Computed values

Compound & Symmetry & System & Functional & Result & observed \\
\hline
hexagonal IrSi$_{3}$ & P6$_{3}$mc & - & LDA & cell volume per atom 15.1 A^3/atom & volume = 13.57 Å³/atom (diffraction) \\
AlB2-type MnB$_{2}$ & - & - & revPBE & cell volume per atom 7.8 A^3/atom & volume = 7.92 Å³/atom (diffraction) \\
triclinic K$_{2}$Au$_{2}$SnS$_{4}$ & P-1 & r2SCAN+rVV10 optimized structure & PBE0 & theoretical VBM–CBM gap 3.36 eV & band gap = 2.75 eV (triclinic) \\
Tl2Hg3Se4 & C2/c & - & r2SCAN-L & E$_{form}$ -0.32 eV per atom & - \\